Simulation summary

| Formula | Space group | System | Functional | Remark | Result | experimental value |
|---|---|---|---|---|---|---|
| argutite (GeO₂) | - | (001) biaxial strain, ε = -3% | RPBE | - | electron effective mass 0.18 m_e | - |
| HfTiSe4 | Cmmm | - | PBEsol | - | density of states within about 0.2 eV of the Fermi level 0.150 states/eV per atom | - |
| Y-Co compound YCo₅ | P6/mmm | (0001) biaxial strain, ε = +1.5% | PBE | - | density of states within about 0.2 eV of the Fermi level 1.552 states/eV per atom; spin polarisation near the Fermi level -78.14 %; largest spin moment on one atom 1.546 μB | unstrained YCo5 (P6/mmm): ordered moment 1.72 μB (for Co, polarized neutron diffraction) |
| strontium zirconium titanium oxide (Sr₂ZrTiO₆) | Amm2 | - | PBE | - | electron effective mass 0.70 m_e | - |
| BaSnO₂S | P4/mmm | at 2 GPa | PBE+D3 | - | volume 18.2 Å³/atom | - |
| magnesium zinc oxide (Mg₂Zn₅O₇) | R3m | - | HSE06 | - | calculated smallest direct gap 2.699 eV | - |
| BaMo2As2 | I4/mmm | - | PBE | - | lowest optical phonon at the zone centre (negative if imaginary) 78.97 cm⁻¹ | - |
| chromium manganese selenide (CrMnSe₂) | P3̄m1 | - | LDA | not the ground state; doubtful: the cell isn't fully relaxed | magnetic moment 0.00 μB/atom | - |